crystal  symmetry  system  functional  V/N [Å³/atom]  experimental value
lithium nitride  P6/mmm  -  r2SCAN+rVV10  10.9  volume = 11.36 Å³/atom (diffraction)
gold  Fm-3m  -  r2SCAN meta-GGA  17.8  volume = 16.88 Å³/atom (293 K, diffraction)
N3W4  I4/mmm  P = 2 GPa  r2SCAN meta-GGA  11.1  -
InN3ScY  Cmcm  -  PET-OMat-S+D3(BJ) (machine-learned potential)  12.8  -
ordered TiGe0.5Si1.5  C222  -0.75% [001] uniaxial strain  r2SCAN meta-GGA  14.4  -
Al3As5GaIn  R3m  -  DFT (PBE)  24.7  -
AuPdSn2  P-3m1  -  DFT (PBE)  22.0  -
rock salt potassium fluoride  -  P = 4 GPa  DFT (PBE)  17.9  KF (Fm-3m) at ambient pressure: volume = 19.11 Å³/atom (diffraction)
AlGaInP3  Imm2  -  DFT-LDA  21.6  -
ordered GaAs0.5Sb0.5  Pmn2_1  -  r2SCAN meta-GGA  25.7  -
ordered Si0.5Ge0.5  R-3m  +1% [11-20] uniaxial strain  DFT (PBE)  22.3  -
ordered In0.5Ga0.5N  P3m1  +1.2% [0001] uniaxial strain  PET-OMAD-S+D3(BJ) (machine-learned potential)  13.3  -